DFT results

compound & symmetry & system & functional & remark & result & lab value \\
\hline
Ga₆N₅P & Cm, No. 8 & - & DFT (PBEsol) & - & shortest distance from P to its first shell of neighbours 2.219 Å; longest distance from P to its first shell of neighbours 2.262 Å & - \\
In₇Cu₂Ag₂Au & P2, No. 3 & pressurized to 6 GPa & r2SCAN meta-GGA & - & longest distance from Au to its first shell of neighbours 3.554 Å; change in volume -6.790 % & - \\
InAuCl₄ & C2/m, No. 12 & pressurized to 1 GPa & LDA (VWN) & doubtful & hole mass (harmonic mean over directions) 2.764 m_e & - \\
Cd₂BVO₆ & R3, No. 146 & - & GW (G0W0@PBE) & - & computed band gap 3.9 eV & - \\
cubic ZnRbF₃ & - & - & DFT (PBE) & - & volume 15 Å³/atom & ZnRbF3 (P63/mmc): volume 14.50 Å³/atom (diffraction) \\
fcc ScH₂ & - & - & PET-OMat-S (machine-learned potential) & - & longitudinal speed of sound in a polycrystal 7.430 km/s; transverse speed of sound in a polycrystal 4.095 km/s; elastic Debye temperature 650.5 K & - \\
ordered PbHf₀.₅Zr₀.₅O₃ & P4/mmm, No. 123 & - & HSEsol & - & computed band gap 3.4 eV & - \\
ilmenite-type MnGeO₃ & R-3, No. 148 & - & r2SCAN meta-GGA & - & hole mass (harmonic mean over directions) 2.521 m_e; largest spin moment on one atom 4.507 μB & ordered moment 4.6 μB (for Mn, 4.2 K, time-of-flight neutron powder diffraction) \\
cubic GeTe & - & - & HSE06 hybrid DFT & doubtful: the step to a band edge, which was taken from another method's bands, may not hold here & computed band gap 0.3 eV & GeTe (amorphous): optical gap 0.7 eV (298 K, Tauc extrapolation, optical absorption) \\
CSi₂N₄ & P2₁/m, No. 11 & - & DFT (PBE) & doubtful: it includes the strain energy of another functional's geometry & formation energy -0.4 eV/atom & - \\
ordered Hf₀.₂₅Zr₀.₂₅Ti₀.₅O₂ & Pm, No. 6 & uniaxial strain ε = +1% along [001] & GLLB-SC & - & computed band gap 6.0 eV & - \\
W₂NiLi₂O₈ & P-1, No. 2 & (010)-plane biaxial strain: +1% & DFT (PBE) & - & largest spin moment on one atom 1.574 μB; energy relative to the unstrained cell 1.184 meV/atom; mean in-plane stress, positive in tension 2.112 GPa & W2NiLi2O8 (P-1): ordered moment 1.8 μB (for Ni, at 1.5 K, by neutron diffraction, on a powder) \\
Ta₃HfO₈ & Pmmm, No. 47 & uniaxial strain ε = -4.5% along [010] & DFT (PBE) & - & density of states within about 0.4 eV of the Fermi level 0.441 states/eV per atom & - \\
GaAl3N4 & Pm & +1% biaxial strain in the (010) plane & DFT (PBEsol) & - & computed smallest direct gap 3.295 eV & Al0.75Ga0.25N (alloy, wurtzite, P63mc): band gap 5.25 eV (film, 300 K, deep-UV photoluminescence) \\
FeCo & Pm-3m, No. 221 & uniaxial strain ∥ [111]: +2%, transverse dimensions constant & rSCAN & - & density of states within about 0.2 eV of the Fermi level 0.367 states/eV per atom; mean Fermi velocity 5.666 10⁵ m/s; spin polarisation near the Fermi level -24.04 %; largest spin moment on one atom 3.058 μB; energy relative to the unstrained cell 5.265 meV/atom; uniaxial stress, positive in tension 7.492 GPa & unstrained FeCo (Pm-3m): ordered moment 2.8 μB (for Fe, ordered alloy, approximate, neutron diffraction and magnetization) \\
ordered CuTa₀.₅Nb₀.₅O₃ & R3, No. 146 & pressurized to 6 GPa & DFT (PBE) & - & electron effective mass 0.57 m_e & - \\
SnZnN₂ & P-4m2, No. 115 & - & DFT (PBEsol) & - & computed band gap 0.0 eV & - \\
ordered Sn₀.₇₅Ge₀.₂₅S₀.₁₂₅Se₀.₆₂₅Te₀.₂₅ & Pm, No. 6 & - & GLLB-SC & - & hole mass (harmonic mean over directions) 0.535 m_e & - \\
ordered CGe₂.₅Si₂.₅ & P3m1, No. 156 & - & revTPSS & - & density of states within about 0.4 eV of the Fermi level 0.110 states/eV per atom & - \\
Al₄NiCo₃ & R3, No. 146 & - & PET-OMat-S (machine-learned potential) & - & bulk modulus 156 GPa & - \\
matlockite-type CaHBr & - & - & revPBE+D3(BJ) & doubtful: it relaxed to a cell whose proportions differ from the given one's by over 8% & lowest optical phonon at the zone centre (negative if imaginary) 102.8 cm⁻¹ & - \\
27R-SiC & - & (0001)-plane biaxial strain: +1% & r2SCAN meta-GGA & - & electron effective mass 0.39 m_e & unstrained SiC (α, P63mc): electron mass 0.6 m_e (averaged effective mass) \\
ordered PbCdS₀.₅Se₁.₅ & Pm, No. 6 & - & DFT (PBE) & - & formation energy -0.5 eV/atom & - \\
PbGaCu₆ & Pmm2, No. 25 & uniaxial strain ε = -2% along [100] & PET-OMat-S (machine-learned potential) & - & volume 14 Å³/atom & - \\